With DFT-HSE06, we obtain for Ba2CeO4 (#55) a calculated band gap E_g of 4.11 eV.
With DFT-HSE06, we obtain for Ga8SnGeSb4Te2 (P-42m) a calculated band gap E_g of 0.77 eV.
With r²SCANh, we obtain for Mg3Zn12GeSe16 (#119) a calculated band gap E_g of 1.29 eV.
With DFT-r2SCAN, we obtain for AgBiPtS2 (#36) a calculated band gap E_g of 0.00 eV.
With r²SCAN+rVV10, we obtain for NbPdB (Cmcm) a calculated band gap E_g of 0.00 eV.
With an optimally tuned hybrid with spin-orbit coupling, we obtain for ordered Cd0.5Zn0.5Te (#122) a calculated band gap E_g of 1.89 eV.
With GW (G0W0@r²SCAN), we obtain for KNa2BN2 (I4/mmm) a calculated band gap E_g of 4.24 eV.
Calculations on ordered Cd0.5Zn0.5Te0.25Se0.75 (#5) with DFT-HSE06 yield a calculated band gap E_g of 1.70 eV.
Calculations on zinc blende AlSb with r²SCANh yield a calculated band gap E_g of 1.91 eV. In the lab, it shows a band gap of 1.6 eV.
Calculations on VS (#194) with DFT-HSE06 yield a calculated band gap E_g of 2.67 eV.
Calculations on Ta4GeB (#125) with DFT-r2SCAN yield a calculated band gap E_g of 0.00 eV.
With DFT-r2SCAN, we obtain for Ti3MoAl2 (P-3m1) a calculated band gap E_g of 0.00 eV.
Calculations on ordered AgInSe1.5S0.5 (#5) with HSE06 with spin-orbit coupling yield a calculated band gap E_g of 1.13 eV.
Calculations on Y3IrO6 (#148) with DFT-HSE06 yield a calculated band gap E_g of 3.85 eV.
With r²SCAN0, we obtain for YHf7O16 (#225) a calculated band gap E_g of 0.00 eV.
With DD-r²SCANH with spin-orbit coupling, we obtain for RbK2ScV2O8 (#164) a calculated band gap E_g of 6.17 eV.
Calculations on TlPd2Te3 (#164) with r²SCAN+rVV10 yield a calculated band gap E_g of 0.00 eV.
Calculations on Mg31ReC48 (#8) with DFT-HSE06 yield a calculated band gap E_g of 1.37 eV.
With DFT-HSE06, we obtain for ordered Cd0.8Zn0.2Te (#160) a calculated band gap E_g of 1.51 eV. Experimentally, Cd0.8Zn0.2Te (alloy, F-43m) has a band gap of 1.57 eV (300 K, optical transmission cut-on).
With r²SCAN+rVV10, we obtain for AgMgInSe3 (#20) a calculated band gap E_g of 1.17 eV.
Calculations on ZrSnSe4 (#164) with DFT-r2SCAN yield a calculated band gap E_g of 0.70 eV.
With DFT-r2SCAN, we obtain for Mg6AgGa3 (#2) (nonmagnetic calculation) a calculated band gap E_g of 0.00 eV.
With DFT-r2SCAN, we obtain for Ba4TiIrO8 (#65) a calculated band gap E_g of 0.21 eV.
Calculations on PbSnTe2 (#166) with DFT-HSE06 yield a calculated band gap E_g of 0.72 eV.
With HSE06+D3, we obtain for ordered InAs0.5P0.5 (#122) a calculated band gap E_g of 1.09 eV.
With HSE06+D3, we obtain for CsNbSBr4 (#5) a calculated band gap E_g of 2.71 eV.
With DD-r²SCANH with spin-orbit coupling, we obtain for ordered Hg0.2Zn0.8S (#160) a calculated band gap E_g of 2.32 eV.
With DFT-HSE06, we obtain for brookite (TiO2) a calculated band gap E_g of 3.87 eV. When it is measured, the band gap is 3.3 eV (brookite, approximate value).
Calculations on SrZr(BO3)2 (#148) with DFT-HSE06 yield a calculated band gap E_g of 6.52 eV.
Calculations on LiNbN2 (R-3m) with DFT-HSE06 yield a calculated band gap E_g of 1.80 eV.
Calculations on Bi3SbTe6 (#11) with DFT-HSE06 yield a calculated band gap E_g of 0.95 eV.
Calculations on LiSc(CN2)2 (Pbcn) with DFT-HSE06 yield a calculated band gap E_g of 4.14 eV.